Calculated properties

FeCoSi [Pnma] (+2.4% biaxial strain in the (010) plane) was studied in DFT (PBEsol), where its lattice parameter a equals 4.915 Å, its b equals 3.646 Å, its c equals 7.203 Å, its mass density equals 7.351 g/cm^3, its mean nearest-neighbor separation equals 2.310 Å and its shortest Co–neighbor distance in the first coordination shell equals 2.282 Å. When FeCoSi (Pnma) is measured, a = 4.942, b = 3.776, c = 7.172 Å (powder, Guinier X-ray diffraction, on the paper's own axes).
Within DFT (PBEsol), VPSe [Immm] (+2.25% biaxial strain in the (001) plane, other dimensions held) is found to have a net spin moment of 0.11 Bohr magnetons per atom.
Within B1WC, Ba<sub>4</sub>Ca<sub>2</sub>SnGeTe<sub>8</sub> [C2/m] (under +4.5% shear between [001] and [010]) is found to have a computed energy gap of 2.17 eV.
AgBC4N4 [P-43m] was studied in DFT (r2SCAN) (remark: doubtful), where its hole effective mass (harmonic mean over directions) equals 4.626 m_e.